DFT results

Within PET-OMat-S (machine-learned potential), Nb2ZrTi2N5 (space group Cm) is found to have a G_VRH of 127.5 GPa, a modulus of elasticity (Hill average) of 329.1 GPa, a Hill-averaged Poisson ratio of 0.291, a speed of sound (longitudinal, polycrystalline) of 7.949 km s⁻¹, a transverse sound velocity v_t of the polycrystalline aggregate of 4.316 km s⁻¹ and a Debye temperature derived from elastic moduli of 649.7 K.

When GeO2 (phase not stated) is measured, the formation enthalpy is -538 kJ/mol (298 K). Within DFT (PBE), GeO2 (space group Fm-3m, #225) is found to have a ΔH_f of -0.91 eV per atom.

Within PET-OMAD-S (machine-learned potential), ordered Sn0.1Ge0.1Si0.8 (space group R3m, #160) (remark: without LO-TO splitting) is found to have a maximum zone-center phonon frequency (no LO-TO splitting) of 478 cm^-1.

Within DFT (PBEsol), TiSiC2 (space group P3m1, #156) (biaxially strained by +1% in the (0001) plane) is found to have an atomic volume of 11.7 Å³ per atom.

NbCrSi (space group P-62m, #189) (uniaxially strained by -0.8% along [11-20]) was studied in DFT (PBE), where its average lateral strain equals 0.253 %.

Within r²SCAN+rVV10, Al2TaPO8 (space group P2) is found to have a computed band-gap energy of 4.07 eV.

Within DFT (PBEsol), LiAu7O4 (space group C2/m, #12) is found to have a m_e* of 2.02 mₑ.

AgCu3Ni2Sn2 (space group Pmm2, #25) was studied in r2SCAN meta-GGA, where its mean density of states in a window of roughly ±0.2 eV centred on E_F equals 0.419 states/eV per atom.

Experiment gives BaZrO3 (Pm-3m) a smallest direct gap of 4.89 eV (cubic perovskite, UV-visible transmittance). Within DFT-LDA, cubic BaZrO3 (initial space group P4mm) is found to have a computed smallest valence-to-conduction band gap at the same k-point of 3.274 eV.

Experiment gives Au3Pd (alloy, Fm-3m) a formation enthalpy of -32 kJ/mol (298 K, direct reaction calorimetry). L12 Au3Pd was studied in DFT (PBEsol), where its ΔH_f equals -0.06 eV per atom.

Within PET-MAD-S 1.6+D3(BJ) (machine-learned potential), Hf3S4Se2 (space group P-3m1, #164) (P-3m1 chemical order, 33% hetero-pairs) is found to have a ΔH_f of -1.78 eV per atom.

In the lab, Te (P3121) shows a C44 of 30.9 GPa (at room temperature, on a single crystal), a Poisson's ratio of 0.33 (hexagonal), a longitudinal speed of sound of 2610 m/s (hexagonal, 293 K), a transverse speed of sound of 1.41 km/s (polycrystal, 98% dense, ultrasonic pulse-echo) and a Debye temperature of 153 K (low-temperature value). trigonal Te (space group P3121, #152) was studied in PET-OMat-S (machine-learned potential), where its elastic stiffness coefficient c44 equals 23.64 GPa, its Hill-averaged Poisson ratio equals 0.301, its speed of sound (longitudinal, polycrystalline) equals 2.570 km s⁻¹, its transverse sound velocity v_t of the polycrystalline aggregate equals 1.371 km s⁻¹ and its Debye temperature derived from elastic moduli equals 139.2 K.

Within r2SCAN meta-GGA, ZrRuN2 (space group P4/mmm, #123) is found to have a ΔH_f of -0.72 eV per atom.

MnFeCo3Pd3 (space group P4mm) (+1.6% biaxial strain in the (001) plane, other dimensions held) was studied in DFT (PBE), where its average nearest-neighbor distance equals 2.543 Å, its min. Mn–1NN distance equals 2.675 Å and its longest Mn bond length in the first coordination shell equals 2.835 Å.

Within vdW-DF-C09, ScBi2AlO6 (space group R3, #146) (remark: without LO-TO splitting) is found to have a maximum zone-center phonon frequency (no LO-TO splitting) of 590 cm^-1.

Ba3ZrTi2O9 (space group P4mm, #99) (biaxially strained by +2% in the (001) plane) was studied in DFT (PBEsol), where its strain energy equals 9.303 meV/atom and its ⟨σ_∥⟩ (tension positive) equals 5.887 GPa.

Co2Pt3PdSi3 (space group Amm2, #38) (uniaxially strained by +0.75% along [100]) was studied in DFT (PBEsol), where its unit cell dimension a equals 3.508 Å, its b-axis length equals 11.03 Å, its c equals 6.251 Å, its crystal density equals 12.27 g/cm^3, its average nearest-neighbor distance equals 2.374 Å and its min. Pd–1NN distance equals 2.353 Å.

Experimentally, unstrained NaNbO3 (Pbcm) has a smallest direct gap of 4.45 eV (295 K, spectroscopic ellipsometry). Within r2SCAN meta-GGA, NaNbO3 (space group R3m, #160) (biaxially strained by +3.6% in the (11-20) plane) is found to have a computed smallest valence-to-conduction band gap at the same k-point of 3.702 eV.

Within r2SCAN meta-GGA, Hg2SeTe (space group R3m) (remark: doubtful) is found to have a G_VRH of 12.94 GPa, a modulus of elasticity (Hill average) of 35.36 GPa, an elastic stiffness coefficient c11 of 65.85 GPa, an elastic stiffness coefficient c12 of 35.22 GPa, an elastic stiffness coefficient c13 of 30.72 GPa and an elastic stiffness coefficient c33 of 72.40 GPa.

Within PET-MAD-S 1.6+D3(BJ) (machine-learned potential), ordered BaZr0.5Ti0.5O3 (space group P4/mmm, #123) (uniaxially strained by -2% along [001]) is found to have a strain energy of 5.066 meV/atom and a tension-positive uniaxial stress of -6.107 GPa.

Ba2CuNi2O5 (space group Cmmm, #65) was studied in PBE+U, where its unit cell dimension a equals 4.145 Å, its b-axis length equals 19.52 Å and its c equals 3.828 Å.

Within DFT-LDA, ordered Mg0.4Cd0.2Hg0.4Te (space group I-4m2, #119) (biaxially strained by +1.5% in the (110) plane) is found to have a m_h* (harmonic average over directions) of 0.131 mₑ, a strain energy of 1.704 meV/atom and a ⟨σ_∥⟩ (tension positive) of 0.559 GPa.

Within DFT (PBE), Fe3Sn (space group Pm-3m, #221) is found to have a crystal density of 8.582 g/cm^3, an average nearest-neighbor distance of 2.695 Å, a unit cell dimension a of 3.812 Å and an avg. NN distance at the Sn site (12 neighbors) of 2.695 Å.

NbTaC2 (space group P-6m2) was studied in PET-OMat-S (machine-learned potential), where its ΔH_f equals -0.41 eV per atom.